Simulation summary

Q: What does r²SCAN give for barium zinc nitride (Ba$_2$ZnN$_2$) (I4/mmm)?
A: The ΔH$_f$ is -0.61 eV atom⁻¹.

Task: estimate the r²SCAN result for the (20$\bar{2}$5) face of Hf$_6$Al$_7$ intermetallic (R$\bar{3}$m).
Answer: surface energy σ 1.93 J m⁻²

Task: estimate the r²SCAN result for a (103)-oriented Mn$_2$B$_2$H surface (I4$_1$/amd).
Answer: surface energy σ 1.37 J m⁻²

Q: What does r2SCAN+rVV10 give for the (111) face of hafnium gallium antimonide (HfGaSb) (Fdd2)?
A: The surface energy σ is 1.33 J m⁻².

Q: What does Meep, on r2SCAN+rVV10 with the gap of HSE06 give for Cu3PS4 (Pmn21)?
A: The WGP extinction ratio at 193 nm is 37.0 dB and the wire-grid transmission for the passed polarisation at 193 nm is 24 %.

Task: estimate the r²SCAN result for Cu7Ni4Ti2VO14 (C2/m) (remark: the magnetic order is undecided).
Answer: maximum local magnetic moment 1.59 μB, spontaneous magnetization 0.31 T and energy gain of the FM state over the most stable alternative spin configuration -1 meV per magnetic atom

Q: What does r2SCAN+U give for copper cadmium oxide (Cu$_2$CdO$_4$) (I4$_1$/a)?
A: The density is 6.75 g/cm^3 and the energy above the convex hull of competing phases is -3 meV/atom.

Task: estimate the r²SCAN result for the (10$\bar{2}$) face of cesium niobium selenide (CsNb$_3$Se$_3$) (P2$_1$/m).
Answer: surface energy σ 0.18 J m⁻²

Q: What does Boltzmann equation in r2SCAN+rVV10 give for Al7Te10 (R32)?
A: The off-diagonal share of the phonon thermal conductivity at 300 K (r2SCAN including dispersion interactions) is 8.00 %, the κ$_L$ anisotropy (max/min) at 300 K from the r²SCAN phonon BTE is 1.43, the 300 K lattice thermal conductivity (LTC) in the lowest-κ direction from r2SCAN Boltzmann transport calculations is 1.30 W/(m K), the mode-averaged phonon linewidth normalized by frequency at 300 K in r2SCAN with van der Waals corrections is 1.0 % and the mean κ$_{lat}$ at T = 300 K obtained by solving the phonon Boltzmann equation with r2SCAN force constants is 1.49 W/(m K).

Task: estimate the r²SCAN result for yttrium zinc sulfide (Y$_4$ZnS$_3$) (I4/mmm).
Answer: B$_0$ 84 GPa

Q: What does r²SCAN give for yttrium indium gallium nitride (YIn$_4$GaN$_6$) (Pmc2$_1$)?
A: The magnetic moment is 0.00 Bohr magnetons per atom.

Task: estimate the r²SCAN result for CoNiBe$_6$ intermetallic (P4/mmm).
Answer: mean atomic volume 8.3 A^3/atom

Q: What does r²SCAN give for LaBiV2O8 (I-4) (remark: without LO-TO splitting)?
A: The maximum zone-center phonon frequency (no LO-TO splitting) is 839 cm⁻¹.

Task: estimate the r²SCAN result for calcium titanium oxide (CaTiO$_3$) (Pbcm) (remark: without LO-TO splitting).
Answer: maximum zone-center phonon frequency (no LO-TO splitting) 827 cm⁻¹

Q: What does r²SCAN give for lithium beryllium aluminum sulfide (LiBe$_2$AlS$_4$) (Pmn2$_1$)?
A: The mean atomic volume is 16.9 A^3/atom.

Q: What does r²SCAN give for YAgMgTe3 (R3m)?
A: The ΔH$_f$ is -1.07 eV atom⁻¹.

Q: What does Meep, on r2SCAN with the gap of G₀W₀@r2SCAN give for Sc$_2$PbTe$_3$Se (Pnma) (gap: G0W0, wavelength: 365, period: 100, width: 30, height: 150)?
A: The WGP extinction ratio at 365 nm is 48.8 dB and the wire-grid transmission for the passed polarisation at 365 nm is 60 %.

Q: What does r²SCAN give for CoBe4 (I4/m)?
A: The density is 3.88 g/cm^3, the energy above the convex hull of competing phases is 28 meV/atom, the cohesive energy E$_c$ is 4.13 eV atom⁻¹ and the electronic density of states at the Fermi level N(E$_F$) is 0.24 per eV per atom.

Task: estimate the r²SCAN result for the (11$\bar{2}$0) face of hafnium tantalum nitride (HfTa$_3$N$_4$) (P$\bar{6}$m2).
Answer: work function Φ 4.51 eV

Task: estimate the r2SCAN+rVV10 result for scandium cadmium oxide (Sc$_2$Cd$_2$O) (Fd$\bar{3}$m).
Answer: ΔH$_f$ -1.43 eV atom⁻¹

Task: estimate the r²SCAN result for Tl2MgNiAl10F36 (P-1).
Answer: B$_0$ 57 GPa

Q: What does r2SCAN's bands fitted to HSE06's (with spin-orbit coupling) give for ordered Mg$_{0.5}$Cd$_{0.5}$Te$_2$ (R$\bar{3}$) (temperature: 900, bands: hse06, carriers: electrons, doping: 19)?
A: The E$_{CBM}$ − E$_{VBM}$ of the bands used (HSE06+SOC) is 1.34 eV.

In the lab, SrGeO3 (C2/c) shows a volume of 15.91 Å³/atom (293 K, diffraction).
Task: estimate the r2SCAN+rVV10 result for perovskite SrGeO$_3$.
Answer: mean atomic volume 10.9 A^3/atom

Task: estimate the PBEsol result for the (11$\bar{2}$3) face of HfTi$_2$Nb$_4$Mo intermetallic (R$\bar{3}$m).
Answer: work function Φ 3.93 eV

Task: estimate the Boltzmann equation in the hybrid HSE06 result for Cu2MgHfO4 (C2/m) (temperature: 300).
Answer: HSE06-BTE ⟨κ$_l$⟩ at 300 K 13.10 W/(m K), lowest principal lattice thermal conductivity κ$_{lat}$ at T = 300 K with the HSE06 hybrid functional 7.00 W/(m K), κ$_L$,max/κ$_L$,min at 300 K (HSE06, BTE) 2.82, HSE06-BTE average phonon linewidth normalized by frequency at 300 K 1.90 % and off-diagonal fraction κ$_{OD}$/κ$_L$ at 300 K from phonon Boltzmann transport at the HSE06 level 1.63 %

Q: What does PBEsol give for sodium calcium zirconium nitride (NaCa$_3$Zr$_4$N$_8$) (R$\bar{3}$m)?
A: The elastic shear modulus is 109 GPa and the E is 268 GPa.

Q: What does r²SCAN give for AuLi$_5$B$_6$C$_6$ (R$\bar{3}$m)?
A: The mean atomic volume is 8.0 A^3/atom.

Q: What does PBEsol give for tantalum vanadium carbide (Ta$_3$V$_3$C) (Fd$\bar{3}$m)?
A: The ΔH$_f$ is -0.32 eV atom⁻¹.

Task: estimate the HSE06 result for radium manganese oxide (RaMnO$_3$) (P6$_3$/mmc).
Answer: calculated energy band gap 4.05 eV

Task: estimate the r2SCAN+rVV10 result for In1 P1 S2 Se2 (P1).
Answer: density 3.93 g/cm^3, energy above the convex hull of competing phases 26 meV/atom and cohesive energy E$_c$ 3.37 eV atom⁻¹

Task: estimate the HSE06 result for lanthanum cadmium zinc phosphide (LaCd$_2$ZnP$_3$) (Cmcm) (temperature: 300).
Answer: lattice thermal cond. κ$_{latt}$ ∥ c (T = 300 K, HSE06, Boltzmann eq.) 1.56 W/(m K)

Q: What does Boltzmann equation in r2SCAN give for magnesium chromium iridium sulfide (MgCrIrS$_4$) (Imma) (temperature: 300)?
A: The mean phonon Γ/ω at 300 K (r2SCAN BTE) is 0.45 % and the Wigner coherence term as a fraction of the total lattice thermal conductivity at 300 K (r2SCAN, Boltzmann transport) is 0.72 %.